ZnSe, under uniaxial strain of -1.6% in the [001] direction
functional: PET-OMAD-S+D3(BJ) (machine-learned potential)
volume per atom: 22 Å3/atom
lab value: unstrained ZnSe (F-43m): volume 22.76 Å³/atom (diffraction)

defect chalcopyrite CdGa2S4
functional: GLLB-SC
calculated electronic band gap: 3.9 eV
lab value: band gap 3.44 eV (defect chalcopyrite, 298 K)

Ga2AlSbAs2 (I-4m2)
functional: DFT-PBEsol
Debye temperature (elastic): 311.1 K

CoGe (Pm-3m, #221)
functional: DFT (LDA)
Debye temperature (elastic): 275.5 K
lab value: CoGe (P213): Debye temperature 403 K (calorimetric, T^3 term of the low-temperature heat capacity)

Heusler ScNi2Sn
functional: DFT-PBEsol
incompressibility: 144 GPa

ZnMg2N2 (P-3m1, #164)
functional: DFT (r2SCAN)
remark: doubtful
directionally averaged hole effective mass (harmonic mean): 0.762 m0

TaMoN2 (P6_3/mmc, #194)
functional: PET-OMat-S (machine-learned potential)
volume per atom: 10 Å3/atom

RuAl (P-6m2, #187)
functional: PBE+SOC
calculated electronic band gap: 0.0 eV
lab value: RuAl (Pm-3m): band gap 0 eV (metallic, no gap)

ε-TiH2 (I4/mmm, #139), at 9 GPa
functional: DFT-PBEsol
unit-cell parameter a: 3.138 Å
c-axis length: 4.015 Å
D_calc: 4.191 g/cm3
mean nearest-neighbour distance: 1.863 Å
shortest H nearest-neighbour distance: 1.863 Å
maximum first-shell H–neighbour separation r_max: 2.219 Å
lab value: TiH2 (tetragonal, I4/mmm) at ambient pressure: density 3.9 g/cm³; TiH2 (ε, face-centred tetragonal, I4/mmm) at ambient pressure: a = 4.44 Å (face-centred tetragonal cell, cathodically formed hydride layer)

BN (P-6m2, #187), at 3 GPa
functional: PBEsol on HSE06 bands with spin–orbit coupling
isotropic average of the electron mobility at T = 300 K: 25.51 cm²/(V s)
in-plane (basal) electron mobility at 300 K: 35.56 cm²/(V s)
electron mobility μe in the c direction at 300 K: 5.404 cm²/(V s)
isotropically averaged hole mobility (T = 300 K): 63.83 cm²/(V s)
μh,ab (300 K): 90.04 cm²/(V s)
hole drift mobility μp (∥ c, T = 300 K): 11.41 cm²/(V s)
lab value: BN (F-43m) at ambient pressure: electron mobility 825 cm²/(V s) (295 K, Hall mobility, Hall effect); BN (cubic, F-43m): hole mobility 500 cm²/(V s) (5e+18 carriers per cm³, Hall mobility, p-type), hole mobility 500 cm²/(V s) (300 K, p-type, acceptor concentration 5e18 cm-3); BN (cubic, F-43m) at ambient pressure: electron mobility 200 cm²/(V s) (300 K), hole mobility 500 cm²/(V s) (300 K)

HfSiS4 (I41/amd)
functional: DFT (r2SCAN)
D_calc: 4.467 g/cm3
mean nearest-neighbour distance: 2.201 Å
unit-cell parameter a: 8.225 Å
c-axis length: 7.358 Å
avg. 1NN shell distance (S site): 2.114 Å

Ti2CGe MAX phase, under uniaxial strain of -0.75% in the [0001] direction
functional: LDA (VWN)
electronic density of states near the Fermi level (within about 0.2 eV): 0.396 states/eV per atom

L11 PtCu (R-3m, #166)
functional: DFT-PBEsol
unit-cell parameter a: 2.696 Å
c-axis length: 12.77 Å
D_calc: 16.03 g/cm3
mean nearest-neighbour distance: 2.637 Å
lab value: a = 2.7, c = 12.9 Å (L1_1 (rhombohedral, ordered)); PtCu (hongshiite, R-3m): density 15.75 g/cm³

zinc-blende BAs, under biaxial strain of +2.4% in the (110) plane, other dimensions fixed
functional: DFT (r2SCAN)
calculated electronic band gap: 1.3 eV
lab value: unstrained BAs (zincblende, F-43m): band gap 1.82 eV

zinc-blende GaSb (F-43m)
functional: DFT (r2SCAN)
volume per atom: 29 Å3/atom

NbMoGe4 (P4/mmm)
functional: DFT-PBE
volume per atom: 16 Å3/atom

Zr2TaC2N (P-3m1, #164)
functional: DFT (r2SCAN)
electronic density of states near the Fermi level (within about 0.2 eV): 0.260 states/eV per atom
isotropic shear modulus μ (Hill approximation): 189.7 GPa
E_VRH: 462.4 GPa
elastic constant C11: 514.2 GPa
elastic constant C12: 132.8 GPa
elastic constant C13: 168.9 GPa

HfWRuC (P-6m2, #187)
functional: PET-MAD-S 1.6 (machine-learned potential)
isotropic shear modulus μ (Hill approximation): 106.7 GPa
E_VRH: 279.6 GPa
elastic constant C11: 413.3 GPa
elastic constant C12: 126.7 GPa
elastic constant C13: 167.9 GPa
elastic constant C33: 472.3 GPa

BaPbW2O8 (I-4, #82)
functional: DFT (LDA)
E_f: -2.6 eV atom⁻¹

hexagonal NbB2
functional: DFT-PBEsol
D_calc: 6.974 g/cm3
mean nearest-neighbour distance: 2.001 Å
unit-cell parameter a: 3.096 Å
c-axis length: 3.286 Å
avg. NN distance at the Nb site (12 neighbors): 2.428 Å
lab value: density 6.8 g/cm³ (hexagonal, 298 K), a = 3.089, c = 3.3 Å (ε, AlB2 type)

B1 CaTe
functional: DFT-PBEsol
isotropic shear modulus μ (Hill approximation): 25.35 GPa
E_VRH: 62.93 GPa
elastic constant C11: 93.94 GPa
elastic constant C12: 13.85 GPa
elastic constant C44: 18.50 GPa

pyrite-type MgTe2 (Pa-3)
functional: BLYP
remark: doubtful
directionally averaged hole effective mass (harmonic mean): 0.562 m0

zinc-blende AlP (F-43m, #216), under uniaxial strain of +1.6% in the [001] direction
functional: r²SCAN+D4
electron effective mass: 0.32 m0

CaMg2Sb2 (P-3m1), -0.5% biaxial strain in the (0001) plane
functional: optB88-vdW
calculated electronic band gap: 0.9 eV